{"compound": "CaTa2O6", "space_group": "Pmmn", "method": "r2SCAN", "magnetic moment per atom [μB per atom]": 0.00}
{"compound": "BaYMn₂O₅", "space_group": "P4/mmm", "method": "r2SCAN", "maximum local moment m_max [μ_B]": 3.54, "saturation magnetization [T]": 0.00, "abs(P(EF)) [%]": 0.0, "min(E_non-FM) − EFM [meV per magnetic atom]": -138, "lab value": "BaYMn2O5 (P4/nmm): ordered moment 2.91 μB (for Mn, powder neutron diffraction), saturation moment per atom 0.1056 μB (powder, magnetization)"}
{"compound": "BaPrCuTe₃", "space_group": "Cmcm", "method": "PBE", "formation enthalpy [eV/atom]": -1.26}
{"compound": "mercury(I) chloride", "space_group": "P2₁/c", "method": "r2SCAN+rVV10", "E_compound − E_competing phases [meV per atom]": 30}